First-principles data

| Crystal | Space group | Case | Method | Remark | Result | experiment |
|---|---|---|---|---|---|---|
| PdRuCo8 intermetallic | No. 13 | 2/2 superlattice | MACE-MPA-0 (machine-learned potential) | - | volume 11.8 Å³/atom | - |
| tantalum sulfide TaS2 | - | sheet, 2L, θ = 180°, S atop Ta | DFT-LDA | - | work function 6.20 eV | - |
| TiSeTe | - | sheet, parallel bilayer, Se-on-Se stacking | DFT-LDA | - | calculated band gap 0.00 eV | - |
| Si | - | sheet, bilayer, 0° twist, Si at the hollow site | HSE06 hybrid DFT | - | work function 4.99 eV | - |
| fcc Ru | - | - | GGA-PBE | - | volume 13.8 Å³/atom | Ru (P63/mmc): volume = 13.57 Å³/atom (diffraction) |
| sodium lithium telluride NaLiTe2 | No. 156 | - | r2SCAN meta-GGA | - | volume 29.1 Å³/atom | - |
| InGaSeTe | - | sheet | HSE06@PBE | doubtful | electron affinity 4.21 eV | - |
| TaSbNb2C2S2 | No. 31 | 2/2 superlattice | GGA-PBEsol | - | energy of formation -0.18 eV/atom | - |
| Li2AgAuPd2O4 | No. 25 | 2/2 superlattice | SevenNet-0 (machine-learned potential) | - | energy of formation -0.67 eV/atom | - |
| hafnium selenide HfSe2 | - | sheet, bilayer, parallel stacking, Se over Hf | DFT-LDA | - | ionization energy 5.67 eV | - |
| Mg6O4SeS | No. 164 | 2/2 superlattice | GGA-PBEsol | - | density 3.609 g/cm³; mean distance to the nearest neighbour 2.261 Å; lattice constant a 3.245 Å; lattice constant c 32.38 Å; mean distance from S to its 6 nearest neighbours 2.460 Å; mean distance from Se to its 6 nearest neighbours 2.578 Å | - |
| LiCuClBr | Pm | 2 + 2 superlattice | GGA-PBEsol | - | volume 21.0 Å³/atom | - |
| VTeSe | - | sheet, 180°-twisted bilayer with Se in the hollow position | DFT-LDA | doubtful | density of states within about 0.2 eV of the Fermi level 0.800 states/eV per atom; spin polarisation near the Fermi level -6.36 % | - |
| CuAu-type InGaAs2 | - | - | GGA-PBEsol | - | volume 25.4 Å³/atom | - |
| cesium silver gold oxide Cs2AgAuO2 | No. 12 | 1/1 superlattice | GGA-PBEsol | - | mean electron mass 1.15 m_e | - |
| Ge2Sb2S5 | - | sheet | PET-OMat-S (machine-learned potential) | doubtful: it includes the strain energy of another functional's geometry | energy of formation -0.21 eV/atom | - |
| NbSeTe | - | sheet, bilayer, 0° twist, Se at the hollow site | DFT-LDA | - | density of states within about 0.2 eV of the Fermi level 0.981 states/eV per atom | - |
| BiSbSe3 | - | sheet, two layers, turned 180°, Se over Bi | PBE+D3(BJ) | doubtful | ionization energy 5.45 eV | - |
| Ca2Mg2As2IBr | No. 25 | 1/1 superlattice | GGA-PBEsol | - | mean distance from Br to its 4 nearest neighbours 2.869 Å | - |
| chromium molybdenum nitride CrMoN2 | No. 164 | - | MACE-MPA-0 (machine-learned potential) | - | elastic constant C44 196.8 GPa; Poisson's ratio (Hill average) 0.298; longitudinal speed of sound in a polycrystal 9.188 km/s; transverse speed of sound in a polycrystal 4.927 km/s; elastic Debye temperature 780.0 K | - |
| orthorhombic CaCl2 | No. 58 | - | DFT-LDA | doubtful | hole mass (harmonic mean over directions) 1.098 m_e | - |
| Hf3Ti intermetallic | No. 123 | - | GGA-PBE | - | density 11.44 g/cm³; mean distance to the nearest neighbour 3.054 Å; lattice constant a 3.123 Å; lattice constant c 8.678 Å; mean distance from Hf to its 8 nearest neighbours 3.099 Å | - |
| Sn2Ge2S3Se4Te | No. 156 | 4/4 superlattice | DFT-LDA | - | density of states within about 0.4 eV of the Fermi level 0.297 states/eV per atom | - |
| Li4In2SbAs | No. 123 | 1/1 superlattice | PET-OMAD-S (machine-learned potential) | doubtful: it relaxed to a cell whose proportions differ from the given one's by over 8% | volume 18.4 Å³/atom | - |